First-principles data

rhombohedral BaHfP₂ (barium hafnium phosphide) (#166), (11-20) surface plane, film thickness 7.8 Å / HSE06 hybrid DFT / computed minimum direct band gap 0.880 eV
In3NP2 (Cmc21), (110) surface, 3.8 Å film / HSE06 hybrid DFT / computed minimum direct band gap 2.831 eV
monoclinic Rb₄Au₂O (rubidium gold oxide) (#12), (010) surface plane, film thickness 4.3 Å / HISS+SOC / computed minimum direct band gap 2.253 eV
CaMg2S3 (Immm), (010) surface, 10.8 Å film / HISS / computed minimum direct band gap 4.682 eV
monoclinic K₂TeBr₄I₂ (#12), (001) surface plane, film thickness 19.3 Å / HSE06 hybrid DFT / computed minimum direct band gap 2.671 eV
rhombohedral In₄GaAsSb₄ (#160), (11-20) surface plane, film thickness 9.0 Å / HSEsol / computed minimum direct band gap 1.262 eV
Pb2Ti3O8 (C2/m), (110) surface, 16.0 Å film / HSE06 hybrid DFT / computed minimum direct band gap 3.699 eV
rhombohedral SrNiH₆ (strontium nickel hydride) (#166), (11-20) surface plane, film thickness 4.7 Å / r2SCAN+rVV10 / computed minimum direct band gap 3.586 eV
trigonal BaBi₂O₆ (barium bismuth oxide) (#162), (10-11) surface plane, film thickness 14.8 Å / HSE06 hybrid DFT / computed minimum direct band gap 2.743 eV; vs experimental value: bulk BaBi2O6 (P-31m): optical gap = 1.93 eV (diffuse reflectance)
Mg5CdS6 (C2/m) / HSE12 / computed minimum direct band gap 3.430 eV
ZrGe2O6 (P-31m), (10-10) surface, 12.7 Å film / HSEsol / computed minimum direct band gap 4.642 eV
monoclinic Rb₂AuCuTe₂ (rubidium gold copper telluride) (#12), (100) surface plane, film thickness 8.0 Å / HSE06 hybrid DFT / computed minimum direct band gap 2.325 eV
monoclinic Li₂TeS₃ (#14), (010) surface plane, film thickness 5.7 Å / TASK / computed minimum direct band gap 2.050 eV; vs experimental value: bulk Li2TeS3 (P21/c): optical gap = 1.95 eV (at an unstated temperature, from the optical absorption spectrum)
CaGeSeO6 (P312), (11-20) surface, 9.8 Å film / r2SCAN+D3(BJ) / computed minimum direct band gap 2.730 eV
orthorhombic Ag₃AuS₂ (silver gold sulfide) (#72), (010) surface plane, film thickness 6.3 Å / HSE06 hybrid DFT / computed minimum direct band gap 3.188 eV
monoclinic Hf₃ZrTiSe₁₀ (hafnium zirconium titanium selenide) (#8), two-dimensional (2D) nanosheet, 2-layer-thick film / HSE06+D3 / computed minimum direct band gap 0.915 eV